Computed values

Q: What does HSE06+D3 give for cyclododecasulfur (elemental sulfur)?
A: The volume is 24.9 Å³/atom.
Measurements on S (Pnnm) find a volume of 26.05 Å³/atom (diffraction).

Q: What does PBEsol give for Co₅Ga₆ intermetallic (space group Immm, #71)?
A: The density is 8.83 g/cm³, the energy above competing phases is 5 meV/atom and the states at Fermi level is 0.49 per eV per atom.

Task: estimate the r2SCAN+D4 result for GeSiSe₃ (space group P2₁/c, #14).
Answer: computed band gap 2.00 eV

Task: estimate the r²SCAN result for ordered PtSe₀.₂₅S₀.₇₅ (space group I4̄2m, #121).
Answer: density 10.23 g/cm³, energy above competing phases 21 meV/atom and cohesive energy 4.75 eV/atom